Task: estimate the DFT (PBE) result for Pb₃Si₅ in Pmm2, no. 25.
Answer: mean atomic volume 27 Å³ per atom

Q: What does DFT (PBEsol) give for VTaTe4 in P2/m?
A: The ΔEf is -0.3 eV per atom.

Task: estimate the SevenNet-l3i5 (machine-learned potential) result for Sn₂Si₃C₄Ge in Cm, no. 8.
Answer: Hill shear modulus 67.33 GPa, VRH-averaged elastic modulus E 174.4 GPa, C11 226.0 GPa, C12 86.82 GPa, C13 92.09 GPa and C33 294.1 GPa

Q: What does DFT (PBEsol) give for CdNi₂Si in P6₃/mmc, no. 194?
A: The DOS near EF (about ±0.2 eV) is 0.483 states/eV per atom.

Q: What does GFN1-xTB (tight binding) give for Al₇P₄As₂Sb in Cm, no. 8?
A: The Hill shear modulus is 31.94 GPa, the VRH-averaged elastic modulus E is 83.13 GPa, the Poisson's ratio νH in the Hill approximation is 0.301, the calculated Vickers hardness (empirical relation) is 4.823 GPa, the vL (polycrystal) is 5.947 km/s and the vt (polycrystal) is 3.171 km/s.

Task: estimate the DFT (PBEsol) result for CoNi₂Cu in R3m, no. 160 (-1.2% uniaxial strain along [11-20]).
Answer: DOS near EF (about ±0.2 eV) 1.081 states/eV per atom, mean magnitude of the group velocity on the Fermi surface 2.848 10⁵ m/s, spin polarization near the Fermi level -66.32 % and max. atomic spin moment ms 1.639 Bohr magnetons

Task: estimate the DFT (PBE) result for CdZn₄Se₅ in I-4m2, no. 119.
Answer: mean atomic volume 25 Å³ per atom

Q: What does WC give for HfZrO4 in P-4m2 (+2% biaxial strain in the (001) plane, other dimensions held)?
A: The E_strain is 16.46 meV per atom and the mean biaxial stress (tension positive) is 11.47 GPa.

Q: What does DFT (PBEsol) give for CsScF4 in I-4m2 (on the lattice of CsGaF4)?
A: The Hill shear modulus is 9.41 GPa, the VRH-averaged elastic modulus E is 25.00 GPa, the C11 is 43.01 GPa, the C12 is 16.99 GPa, the C13 is 18.80 GPa and the C33 is 27.26 GPa.

Q: What does DFT (PBE) give for CoSb6Te2 in P-62m?
A: The calculated VBM–CBM gap is 0.0 eV.

Experiment gives BaZrO3 (cubic perovskite, Pm-3m) at ambient pressure a highest zone-centre phonon of 516 cm⁻¹ (single crystal, infrared reflectivity with Kramers-Kronig analysis).
Task: estimate the DFT (PBE) result for cubic BaZrO3 in Pm-3m (at 9 GPa) (remark: without LO-TO splitting).
Answer: top zone-centre optical mode 537 cm^-1

Q: What does r2SCAN meta-GGA give for K₃Cu₃As₂ in R-3m, no. 166 (+1.5% biaxial strain in the (0001) plane)?
A: The lattice strain perpendicular to the (0001) planes is -1.097 %.